Calculated properties

When BaBPO5 (P3221) is measured, the volume is 12.92 Å³/atom (diffraction). When trigonal barium borophosphate [P3221, no. 154] is calculated with r2SCAN meta-GGA, the volume is 12.8 Å³ per atom.
When tetragonal MgHg2CdS4 [I-42m, no. 121] is calculated with r2SCAN+rVV10, the volume is 24.6 Å³ per atom.
We ran r2SCAN meta-GGA on hexagonal Hf3Si2N6 [P63/mmc, no. 194] and found that its volume is 10.7 Å³ per atom.
We ran HSEsol on monoclinic BaMg16Zn15Te32 [C2, no. 5] and found that its volume is 31.1 Å³ per atom.
We ran r2SCAN meta-GGA on rhombohedral NaScZr2N4 [R-3m, no. 166] and found that its volume is 12.5 Å³ per atom.
We ran HSE06 hybrid DFT on Ga2Mo3O12 [Pbcn] and found that its volume is 16.2 Å³ per atom.
We ran r2SCAN+rVV10 on rhombohedral NaSc2Te4 [R-3m, no. 166] and found that its volume is 29.3 Å³ per atom.
We ran r2SCAN meta-GGA on CuTa2S4 [Pmn21] and found that its volume is 18.0 Å³ per atom.
We ran HSE06 hybrid DFT on cubic Sc3Ga5O12 [Ia-3d, no. 230] and found that its volume is 10.7 Å³ per atom.
When trigonal BiAl2O3F3 [P31m, no. 157] is calculated with r2SCAN+rVV10, the volume is 12.3 Å³ per atom.
We ran r2SCAN meta-GGA on tetragonal AcRuGe [P4/nmm, no. 129] and found that its volume is 24.1 Å³ per atom.
When tetragonal NiCuZn2 [P4/mmm, no. 123] is calculated with r2SCAN meta-GGA, the volume is 12.0 Å³ per atom.
We ran DFT (PBEsol) on tetragonal BaSrHf2Pd4 [P4/mmm, no. 123] and found that its volume is 21.6 Å³ per atom.
Experiment gives BiCl3 (Pna21) a volume of 27.58 Å³/atom (diffraction). We ran r2SCAN+D4 on BiCl3 [P63/mmc] and found that its volume is 33.4 Å³ per atom.
When monoclinic Ca8Gd15AuO32 [Cm, no. 8] is calculated with r2SCAN meta-GGA, the volume is 16.5 Å³ per atom.
When Pd2InAl [P4/mmm] is calculated with r2SCAN meta-GGA, the volume is 15.8 Å³ per atom.